First-principles data

WC predicts that SrCoNO2 (P4/mmm) (+2.4% uniaxial strain along [110]) (remark: doubtful) has a spin polarisation near the Fermi level of -45.95 %.
PBE gives KFe2Se3 (#63) a spin polarisation near the Fermi level of 26.30 % and a largest spin moment on one atom of 2.590 μB. Experimentally, KFe2Se3 (Cmcm) has an ordered moment of 2.1 μB (for Fe, give or take 0.1, at 5 K, by neutron diffraction, on a polycrystal).
PBE gives MnCoP (#189) (remark: doubtful) a spin polarisation near the Fermi level of -50.53 %.
PBE predicts that Hf2VN3 (#139) (on the lattice of Hf2ZrN3) has a spin polarisation near the Fermi level of 33.63 % and a largest spin moment on one atom of 1.545 μB.
r²SCAN predicts that Sr2RuFeO6 (#123) (remark: doubtful) has a spin polarisation near the Fermi level of -18.66 %.
PBE predicts that VFeIrGe (F-43m) (remark: not the ground state; doubtful) has a spin polarisation near the Fermi level of 58.49 %.
PBEsol gives Fe6CoNi5 (P4/mmm) a spin polarisation near the Fermi level of -28.61 % and a largest spin moment on one atom of 2.565 μB.
PBEsol predicts that Ba3Ru2O7 (#139) (+2% uniaxial strain along [001], other dimensions held) has a spin polarisation near the Fermi level of -4.08 %, an energy relative to the unstrained cell of 2.767 meV/atom and a uniaxial stress, positive in tension of 3.737 GPa.
PBE predicts that Sr2HfRuO6 (#123) (remark: doubtful) has a spin polarisation near the Fermi level of -45.58 % and a largest spin moment on one atom of 1.413 μB.
r²SCAN predicts that NbFeB (P-62m) (remark: doubtful) has a spin polarisation near the Fermi level of 67.20 % and a largest spin moment on one atom of 0.800 μB.
PBEsol predicts that AgCuCoGe (#216) (at 10 GPa) (remark: doubtful) has a spin polarisation near the Fermi level of -20.15 % and a largest spin moment on one atom of 0.437 μB.
PBEsol gives Li3Fe3PdO8 (#166) a spin polarisation near the Fermi level of -7.01 % and a largest spin moment on one atom of 3.759 μB.
PBEsol gives CoZnO2 (#166) (started as C2/m) (remark: doubtful) a spin polarisation near the Fermi level of -99.73 %.
LAK predicts that Pt4GeV (P-6m2) (-2.4% biaxial strain in the (0001) plane) has a spin polarisation near the Fermi level of 47.83 % and a largest spin moment on one atom of 1.405 μB.
PBE predicts that fluorite-type chromium dihydride (on the lattice of VH2) has a spin polarisation near the Fermi level of 33.83 %.
PBE gives Li2FeTe2 (#115) (+0.5% biaxial strain in the (001) plane) (remark: not the ground state) a spin polarisation near the Fermi level of -98.07 %, a largest spin moment on one atom of 3.334 μB, an energy relative to the unstrained cell of 0.195 meV/atom and a mean in-plane stress, positive in tension of 0.225 GPa.
PBE predicts that AuBe5-type HfNi5 (remark: doubtful) has a spin polarisation near the Fermi level of -16.07 % and a largest spin moment on one atom of 0.197 μB.
PBE predicts that CrTi6C4Ge (P-6m2) has a spin polarisation near the Fermi level of 4.38 %.
PBEsol predicts that BaCaMn2Bi4 (#99) (+2% biaxial strain in the (100) plane) (remark: not the ground state) has a spin polarisation near the Fermi level of -19.64 %, a largest spin moment on one atom of 3.699 μB, an energy relative to the unstrained cell of 4.181 meV/atom and a mean in-plane stress, positive in tension of 1.205 GPa.
PBE gives C15 HfCo2 (#227) (spins ferromagnetic) (remark: doubtful) a spin polarisation near the Fermi level of -34.67 %.
LDA predicts that HfVO4 (#26) (remark: doubtful) has a spin polarisation near the Fermi level of 46.46 %.
PBEsol predicts that Fe2Pt3Ni3 (#25) (+2.4% biaxial strain in the (001) plane, other dimensions held) has a spin polarisation near the Fermi level of -54.81 %, a largest spin moment on one atom of 3.143 μB, an energy relative to the unstrained cell of 20.49 meV/atom and a mean in-plane stress, positive in tension of 11.20 GPa.
PBE+D3(BJ) gives VMn3O8 (#166) (+2.25% uniaxial strain along [11-20]) (remark: doubtful: the average over energy may be far from the value at the Fermi level itself, and can even change the other way) a spin polarisation near the Fermi level of 42.03 %.
PBE gives cubic SrVO3 (#221) (remark: doubtful: the k-mesh, or the interpolation on it, may be too coarse) a spin polarisation near the Fermi level of 15.05 % and a largest spin moment on one atom of 0.260 μB.
PBEsol predicts that Fe5Co2MnPtNi (#6) has a spin polarisation near the Fermi level of -24.14 % and a largest spin moment on one atom of 2.780 μB.
PBE gives MnAuAl4 (#97) (remark: doubtful) a spin polarisation near the Fermi level of 7.33 %.
PBEsol predicts that IrCo3 (#221) (remark: doubtful) has a spin polarisation near the Fermi level of -7.48 % and a largest spin moment on one atom of 1.233 μB.
LDA gives VSnSe4 (#164) a spin polarisation near the Fermi level of 60.04 % and a largest spin moment on one atom of 1.179 μB.
PBEsol gives a 2D slab of V3SnS8 a spin polarisation near the Fermi level of 51.65 % and a largest spin moment on one atom of 0.890 μB.
PBE predicts that Ba2TiRuO6 (#225) (started as I4/m) (remark: doubtful) has a spin polarisation near the Fermi level of -99.92 % and a largest spin moment on one atom of 1.351 μB.
PBEsol gives Fe2CoNi (Pmm2) (remark: doubtful) a spin polarisation near the Fermi level of -22.79 %.
r²SCAN gives SrRu2GeO6 (P4/mmm) (at 2 GPa) a spin polarisation near the Fermi level of -60.85 %.